trigonal RbAg2FeV2O8 (P-3) by vdW-DF2 (remark: not the ground state) => largest local magnetic moment (spin contribution) 3.900 μ_B; vs measured: ordered moment = 3.3 μB (for Fe, 1.5 K, neutron powder diffraction)